First-principles data

Ruddlesden-Popper Sr2SnO4 (I4/mmm); r2SCAN; calculated band gap 3.53 eV [lab value: Sr2SnO4 (Cmce): optical gap 4.6 eV (roughly, at an unstated temperature, by optical absorption)]
orthorhombic Li2Ba2AsBi (Pmma); HSE06; calculated band gap 1.12 eV
tetragonal MnPt2PdCo2 (P4mm); PBEsol+DMFT; calculated band gap 0.00 eV
rhombohedral Hf2NbMn3 (R-3m); HSE03; calculated band gap 0.00 eV
trigonal Ag3AlGa2S6 (P31c); B1WC; calculated band gap 2.13 eV
tetragonal Ba6Bi3N2 (I4/mmm), +1% [110] uniaxial strain; HSE06 (remark: doubtful: it relaxed to a cell whose proportions differ from the given one's by over 8%); calculated band gap 0.00 eV
alpha-PbO, -1% [100] uniaxial strain; MN15; calculated band gap 3.40 eV [lab value: unstrained PbO (litharge (α, tetragonal), P4/nmm): band gap 1.9 eV]
tetragonal Cu2SrSnSe4 (I-42m), at 2 GPa; HSE06; calculated band gap 0.82 eV
orthorhombic FeCu3F7 (Cmmm); r2SCAN; calculated band gap 0.00 eV
monoclinic C6H10Se6 (C2), at 6 GPa; HSE12; calculated band gap 1.73 eV
monoclinic WSn3S3Se5 (Pm); rev-vdW-DF2; calculated band gap 0.00 eV
monoclinic SnPtS3Se (Pm); GW (G0W0@HSE06); calculated band gap 1.94 eV
monoclinic ordered NbSe0.75S1.25 (Cm), Cm ordering, 58% unlike pairs; r2SCAN+D3(BJ); calculated band gap 0.00 eV
monoclinic Mg2Ge3 (C2/m); HISS; calculated band gap 0.00 eV
PbFI, free-standing 2D crystal; evGW0@r2SCAN; calculated band gap 4.19 eV
tetragonal Sc7BiO4Te8 (I4mm); HSE06; calculated band gap 0.00 eV